Computed values

With rev-vdW-DF2, we obtain for Nb4N5 in I4/m (remark: not checked against measurements) a formation energy of -1.21 eV per atom. Experimentally, Co3C (Pnma) has a formation enthalpy of 4 kcal/mol (298 K). Calculations on Co3C in Pnma with RPBE//rev-vdW-DF2 (remark: not checked against measurements) yield a formation energy of 0.16 eV per atom. In the lab, Ta2N (P-31m) shows a formation enthalpy of -270.7 kJ/mol (298.15 K, combustion bomb calorimetry). With optB86b-vdW on r2SCAN geometries, we obtain for ditantalum nitride in P-31m a formation energy of -1.03 eV per atom. With r2SCAN+rVV10//rev-vdW-DF2, we obtain for Nb2P in Pmma (remark: not checked against measurements) a formation energy (from solid Nb and black phosphorus) of -0.95 eV per atom. Calculations on pentanickel tetraphosphide in P63mc with RPBE//rev-vdW-DF2 (remark: not checked against measurements) yield a formation energy (from solid Ni and black phosphorus) of -0.47 eV per atom. When ScZn (Pm-3m) is measured, the formation enthalpy is -83 kJ/mol, or -0.4301 eV/atom (298 K, high-temperature direct synthesis calorimetry). With optB88-vdW//rev-vdW-DF2, we obtain for B2 ScZn in Pm-3m (remark: not checked against measurements) a formation energy of -0.41 eV per atom. Experimentally, TiSi (orthorhombic, Pnma) has a formation enthalpy of -39.2 kcal/mol. Calculations on titanium monosilicide in Pnma with PBEsol on rescaled r2SCAN geometries yield a formation energy of -0.85 eV per atom. Calculations on TiTaN2 in I41/amd (an ordered alloy) with optB86b-vdW on r2SCAN geometries yield a formation energy of -1.53 eV per atom. Calculations on Pd3B in Pnma with r2SCAN+rVV10//rev-vdW-DF2 (remark: not checked against measurements; counts from a falsely ferromagnetic state of an element) yield a formation energy of -0.27 eV per atom. When Zn8Cu5 (I-43m) is measured, the formation enthalpy is -158 kJ/mol (298 K). Calculations on gamma-brass Zn8Cu5 with r2SCAN+rVV10//rev-vdW-DF2 (remark: not checked against measurements) yield a formation energy of -0.13 eV per atom. Experiment gives Nb5Si3 (I4/mcm) a formation enthalpy of -451.9 kJ/mol (tetragonal, 298 K). Calculations on Nb5Si3 in I4/mcm with optB88-vdW//rev-vdW-DF2 yield a formation energy of -0.59 eV per atom. Experimentally, Ni3B (Pnma) has a formation enthalpy of -88.9 kJ/mol (orthorhombic, 298 K). With r2SCAN+rVV10//rev-vdW-DF2, we obtain for trinickel boride in Pnma (remark: not checked against measurements) a formation energy of -0.24 eV per atom. Experiment gives AlN (P63mc) a formation enthalpy of -318 kJ/mol (hexagonal, 298.15 K). With r2SCAN+rVV10//rev-vdW-DF2, we obtain for wurtzite aluminum nitride (remark: not checked against measurements) a formation energy of -1.68 eV per atom. When Co2Si (Pnma) is measured, the formation enthalpy is -27.6 kcal/mol (298 K, listed as formation energy). Calculations on orthorhombic dicobalt silicide with rev-vdW-DF2 (remark: a lower electronic state may exist) yield a formation energy of -0.44 eV per atom. Experiment gives NbB2 (P6/mmm) a formation enthalpy of -251.2 kJ/mol (298 K). With RPBE//rev-vdW-DF2, we obtain for hexagonal niobium diboride (remark: not checked against measurements) a formation energy of -0.72 eV per atom. With r2SCAN+rVV10//rev-vdW-DF2, we obtain for zirconium tetraiodide in C2/c (remark: not checked against measurements; has imaginary modes) a formation energy (from solid Zr and I₂ gas) of -1.39 eV per atom. With rev-vdW-DF2, we obtain for cubic aluminium phosphide (remark: not checked against measurements; has imaginary modes) a formation energy (from solid Al and black phosphorus) of -0.68 eV per atom. In the lab, NiAl (Pm-3m) shows a formation enthalpy of -118 kJ/mol. Calculations on B2 nickel monoaluminide in Pm-3m with r2SCAN+rVV10//rev-vdW-DF2 in VASP yield a formation energy of -0.67 eV per atom. With optB88-vdW//rev-vdW-DF2, we obtain for Ta3Br7 in Cmce (remark: not checked against measurements) a formation energy (from solid Ta and Br₂ gas) of -1.17 eV per atom. With rev-vdW-DF2, we obtain for tungsten difluoride dioxide in Cmcm (remark: not checked against measurements; has imaginary modes) a formation energy (from solid W and O₂ gas and F₂ gas) of -2.54 eV per atom. In experiments on RhSi (P213), the formation enthalpy is -122.17 kJ/mol. Calculations on RhSi in Pnma with r2SCAN+rVV10 on rescaled r2SCAN geometries yield a formation energy of -0.85 eV per atom. Calculations on Zn13Co in C2/m with rev-vdW-DF2 (remark: not checked against measurements) yield a formation energy of -0.05 eV per atom. With optB88-vdW//rev-vdW-DF2, we obtain for PdO2 in P42/mnm (remark: not checked against measurements; counts from a falsely ferromagnetic state of an element; has imaginary modes; open d shells are described poorly without a U) a formation energy of -0.49 eV per atom. Calculations on Pt5P2 in C2/c with RPBE//rev-vdW-DF2 (remark: not checked against measurements) yield a formation energy (from solid Pt and black phosphorus) of -0.39 eV per atom. Measurements on Ti2N (P42/mnm) find a formation enthalpy of -397.4 kJ/mol (handbook value quoted as experimental). With optB88-vdW//rev-vdW-DF2, we obtain for epsilon-dititanium nitride (remark: not checked against measurements) a formation energy of -1.44 eV per atom. In experiments on Ta2O5 (phase not stated), the formation enthalpy is -2050 kJ/mol, or -3.035 eV/atom (298 K). Calculations on tantalum(V) oxide in C2/m with optB88-vdW//rev-vdW-DF2 (remark: not checked against measurements; has imaginary modes) yield a formation energy of -3.07 eV per atom. Calculations on Mo3Al8 in C2/m with rev-vdW-DF2 yield a formation energy of -0.32 eV per atom.